DFT results

Q: What does PET-OMat-S (machine-learned potential) give for ScZr2V (Pmm2)?
A: The lowest optical-branch frequency at the BZ center (negative for an imaginary mode) is 72.97 cm-1.

Q: What does PBE+D3(BJ) give for tetragonal BiOI (P4/nmm)?
A: The low-frequency dielectric constant is 44.0.

Q: What does DFT-LDA give for α-GeTe (R3m) (remark: doubtful: it includes the strain energy of another functional's geometry)?
A: The ΔE relative to the B1 phase is -8.52 meV atom⁻¹.

Task: estimate the rSCAN result for an ultrathin sheet of In2 Te3 (on the lattice of Sb2Te3).
Answer: theoretical band gap 0.00 eV

Task: estimate the MS2 result for PtFe (Pm-3m) (remark: not the ground state).
Answer: net magnetization 1.72 μB/atom
In experiments on PtFe (L1_0, P4/mmm), the saturation moment per atom is 1.7 μB (approximate value, magnetometry).

Q: What does DFT (PBEsol) give for Co3 Ge1 Ru1 Si3 (R3) (+1.5% biaxial strain in the (0001) plane)?
A: The average volume per atom is 11.8 Å^3/atom.

Q: What does hybrid DFT (HSE06) give for anatase-type ZrO$_2$ (-2% biaxial strain in the (110) plane)?
A: The theoretical E$_g$^dir is 5.680 eV.
Experimentally, unstrained ZrO2 (monoclinic, P21/c) has a smallest direct gap of 5.3 eV (electron energy loss spectroscopy).

Task: estimate the DFT (PBE) result for Ir1 O6 Sr2 V1 (I4/m) (+1% biaxial strain in the (110) plane).
Answer: average volume per atom 12.2 Å^3/atom